DFT results

trigonal ReWS3Se (P3m1, #156) by HSE06 => largest spin moment on one atom 0.545 μB
monoclinic magnesium cadmium zinc sulfide (MgCdZn2S4) (Pm, #6) by MACE-MPA-0+D3(BJ) (machine-learned potential) => bulk modulus 69 GPa
trigonal silver gold chloride (AgAuCl2) (P3m1, #156) by PBEsol (remark: doubtful) => density of states within about 0.2 eV of the Fermi level 0.227 states/eV per atom
BaSrMo2O6 (P4/mmm), -3.6% biaxial strain in the (001) plane, other dimensions held by PBEsol (remark: doubtful) => energy relative to the unstrained cell 59.52 meV/atom
LuNbO4 (Cmmm) by SevenNet-l3i5 (machine-learned potential) (remark: without LO-TO splitting) => highest zone-center phonon frequency 770 cm⁻¹
SrPbHf2O6 (I-42m) by PBEsol (remark: doubtful) => mean electron effective mass 0.45 electron masses
cubic Ti-Mo-Pt compound Ti2MoPt (Fm-3m, #225) by rev-vdW-DF2 => volume 15 Å³ per atom
W2MoSi6 (C222) by AM05 => shear modulus (Hill average) 165.9 GPa, Young's modulus (Hill average) 404.8 GPa, Poisson's ratio (Hill average) 0.220, longitudinal speed of sound in a polycrystal 7.224 km/s, transverse speed of sound in a polycrystal 4.329 km/s, elastic Debye temperature 603.7 K
monoclinic lithium niobium oxide (LiNbO3) (C2/m, #12), +2% biaxial strain in the (001) plane, other dimensions held by PBE => calculated smallest direct gap 3.580 eV [expt.: unstrained LiNbO3 (R3c): smallest direct gap = 4.3 eV (single crystal, 298 K, direct transition)]
Ag (I4/mmm) by GFN1-xTB (tight binding) (remark: doubtful: it relaxed to a cell whose proportions differ from the given one's by over 8%) => energy relative to the fcc structure 26.88 meV/atom
CdZn3S2Se2 (P3m1), -1.2% biaxial strain in the (0001) plane by PBE (remark: doubtful) => static dielectric constant 11
Ti2SSe3 (P3m1) by GFN1-xTB (tight binding) (remark: doubtful: it relaxed to a cell whose proportions differ from the given one's by over 8%) => lowest optical phonon at the zone centre (negative if imaginary) -35.33 cm⁻¹
tetragonal zirconium tantalum nitride (ZrTa2N3) (I4/mmm, #139) by PBE => density of states within about 0.2 eV of the Fermi level 0.396 states/eV per atom
BaCdF4 (P4/mmm) by r²SCAN => calculated band gap 4.3 eV
tetragonal YBiSbO4Br (I4/mmm, #139), +1.5% biaxial strain in the (001) plane, other dimensions held by PET-OMat-S (machine-learned potential) => energy relative to the unstrained cell 5.805 meV/atom, mean in-plane stress, positive in tension 3.473 GPa
GaBP2 (P3m1) by PET-MAD-S 1.6 (machine-learned potential) => formation energy -0.2 eV per atom
Ruddlesden–Popper Ba3Zr2O7 by optB88-vdW => calculated smallest direct gap 3.338 eV
monoclinic Ga4PAs3 (Pc, #7), +1% biaxial strain in the (010) plane by r²SCAN => mean electron effective mass 0.07 electron masses [expt.: GaP0.25As0.75 (alloy, F-43m): electron mass = 0.15 m_e (5.7e+18 carriers per cm³, 300 K, n-type, reflectivity and Faraday rotation)]
rhombohedral Sn5Ge4Pb (R3m, #160) by SevenNet-l3i5 (machine-learned potential) => lowest optical phonon at the zone centre (negative if imaginary) 15.72 cm⁻¹
spinel ZnSc2O4 by PBE => calculated smallest direct gap 3.068 eV
trigonal InGa3Te2Se2 (P3m1, #156), -1.5% biaxial strain in the (0001) plane by PBE+D3(BJ) => energy relative to the unstrained cell 3.390 meV/atom, mean in-plane stress, positive in tension -1.289 GPa
1T-NiTe2, -1% biaxial strain in the (0001) plane by PBE+D3(BJ) => strain normal to the (0001) plane 1.072 %
orthorhombic tridymite (SiO2) (C2221, #20), -1% uniaxial strain along [001] by PBE => lattice constant a 5.030 Å, lattice constant b 8.932 Å, lattice constant c 8.313 Å, density 2.137 g/cm³, mean distance to the nearest neighbour 1.618 Å, shortest distance from Si to its first shell of neighbours 1.613 Å [expt.: SiO2 (C2221): a = 5.034, b = 8.755, c = 8.212 Å (diffraction, on the paper's own axes); unstrained SiO2 (α-tridymite, C2221): density = 2.26 g/cm³ (natural mineral)]
tetragonal Ir-Pd compound Ir2Pd (I4/mmm, #139), -3% uniaxial strain along [001] by PET-MAD-S 1.6 (machine-learned potential) (remark: without LO-TO splitting) => highest zone-center phonon frequency 202 cm⁻¹
tetragonal strontium tin oxide (SrSnO2) (P4mm, #99) by optB88-vdW => mean electron effective mass 0.74 electron masses
trigonal strontium aluminum germanide (SrAl2Ge2) (P-3m1, #164) by PW91 => volume 24 Å³ per atom
rhombohedral NaAsS2 (R-3m, #166), at 4.5 GPa by PBEsol => lattice constant a 3.638 Å, lattice constant c 19.22 Å, density 3.664 g/cm³, mean distance to the nearest neighbour 2.590 Å, mean distance from the As site to its 6 nearest neighbours 2.535 Å [expt.: NaAsS2 (monoclinic, P21/c) at ambient pressure: density = 2.86 g/cm³ (directly measured density)]
cubic strontium chromium lead oxide (Sr2CrPbO6) (Fm-3m, #225) by r2SCAN+rVV10 (remark: doubtful: it includes the strain energy of another functional's geometry) => formation energy -2.3 eV per atom
Y2ScInN4 (P2/m) by RPBE => elastic Debye temperature 558.2 K
trigonal GeSSe (P3m1, #156) by PBE+D3(BJ) => lowest optical phonon at the zone centre (negative if imaginary) 131.3 cm⁻¹
tetragonal HfO2 by r²SCAN => lowest optical phonon at the zone centre (negative if imaginary) 61.03 cm⁻¹, mean electronic relative permittivity 4.730, long-wavelength refractive index (mean over directions) 2.175, birefringence (extraordinary less ordinary index) -0.109 [expt.: HfO2 (phase not stated): electronic permittivity = 4 (refractive index squared), refractive index = 1.95 (infrared)]
Ge2Bi2Te5 (R3m), +2.25% biaxial strain in the (0001) plane by LDA => energy relative to the unstrained cell 7.555 meV/atom, mean in-plane stress, positive in tension 1.717 GPa